ScRuSn₂ (space group #62)
functional: r2SCAN
net magnetic moment: 0.00 μB/atom

Y2Si5 (space group P1)
functional: r2SCAN
net magnetic moment: 0.00 μB/atom

Ca₂PtGeP₄ (space group #13)
functional: r2SCAN
formation energy: -0.88 eV/atom

A15 V₃Pt (space group #223)
functional: r2SCAN
bulk modulus: 213 GPa

Fe₂(P₂O₇)Cl₂ (space group #5)
functional: HSE06
volume: 19.1 Å³/atom

InTe (space group #194)
functional: r2SCAN+rVV10
formation energy: -0.44 eV/atom
observed: InTe (I4/mcm): formation enthalpy = -71.2 kJ/mol (298.15 K, direct synthesis in a calorimetric bomb)

Mn₄Si₂B (space group #139)
functional: r2SCAN
density: 5.07 g/cm³
energy above competing phases: 263 meV/atom
cohesive energy: 4.20 eV/atom
states at Fermi level: 0.43 per eV per atom

Sr₄FeCu₂ZnGe₄ (space group #156)
functional: r2SCAN
theoretical band gap: 0.00 eV

Y2Mg4C3Se (space group R-3m)
functional: r2SCAN
density: 3.56 g/cm³
energy above competing phases: 306 meV/atom
cohesive energy: 4.31 eV/atom
states at Fermi level: 0.05 per eV per atom

(001)-oriented Ba₂TeF₂ surface (space group #139)
functional: r2SCAN+rVV10
surface energy: 0.74 J/m2

MoO (space group P-4m2)
functional: r2SCAN+U
shear modulus: 88 GPa
Young's modulus: 224 GPa

Bi3ScMo2O12 (space group C2/c)
functional: HSE06
Young's modulus in HSE06: 87 GPa
shear modulus in HSE06: 35 GPa
bulk modulus in HSE06: 58 GPa
acoustic impedance: 26.6 MRayl